Computed values

Au2Ag3Pd3In2 in No. 6, Pm chemical order, 67% hetero-pairs by PET-OMAD-S (machine-learned potential) → mean atomic volume 17.0 Å^3/atom
IrMoO5 in No. 38, (001) biaxial strain, ε = -1.6% by DFT-PBEsol → mean atomic volume 12.6 Å^3/atom
ordered Hf0.5Zr0.5O2 in No. 166 by DFT-PBE → mean atomic volume 11.1 Å^3/atom
KTl2AsO4 in I-42m by DFT-PBEsol → mean atomic volume 19.2 Å^3/atom
ordered SnSSe0.5Te0.5 in No. 156 by r2SCAN+rVV10 → mean atomic volume 25.3 Å^3/atom
Pb2In2O5 in No. 46 by DFT-PBEsol → mean atomic volume 16.1 Å^3/atom
CuZn6O7 in No. 44 by MACE-MPA-0 (machine-learned potential) → mean atomic volume 12.4 Å^3/atom
MgCd2HgO4 in R3m by DFT (LDA) → mean atomic volume 15.0 Å^3/atom
Ge3C in No. 186 by DFT (LDA) → mean atomic volume 16.6 Å^3/atom
Fe3CoPt3Ni5 in No. 25, (001) biaxial strain, ε = +1% by EAM (force field) → mean atomic volume 11.7 Å^3/atom
ordered In0.5Ga0.5Sb in No. 156, at p = 6 GPa by DFT-PBEsol → mean atomic volume 28.5 Å^3/atom
alpha-CsCl in Pm-3m, -1% biaxial strain in the (111) plane by SevenNet-0 (machine-learned potential) → mean atomic volume 37.0 Å^3/atom [measured: unstrained CsCl (Pm-3m): volume = 34.84 Å³/atom (diffraction)]